Computed values

Cd2HgS2Se (Imm2) / DFT (PBE) / V/N 27.6 Å3/atom
PtSn4 (Ccce), -3% uniaxial strain along [001] / PET-MAD-S 1.6 (machine-learned potential) / V/N 23.7 Å3/atom [measured: unstrained PtSn4 (Ccce): volume = 23.39 Å³/atom (diffraction)]
copper chromium fluoride (CuCr2F7) (C2/c) / PBE+U / V/N 14.1 Å3/atom
Hf3VN4 (Pm-3m) / DFT (PBE) (remark: doubtful) / V/N 11.2 Å3/atom
intermetallic Co2Pd (P-3m1), -1.5% [0001] uniaxial strain / DFT (PBE) / V/N 12.5 Å3/atom
niobium tungsten selenide (NbW3Se8) (Pmm2), biaxially strained by -3% in the (010) plane / DFT-LDA / V/N 18.9 Å3/atom
SrLaGaO4 (I4mm), -1.5% biaxial strain in the (100) plane / DFT (r2SCAN) / V/N 13.1 Å3/atom
intermetallic TaMoW2 (Pmmm) / SCAN / V/N 16.0 Å3/atom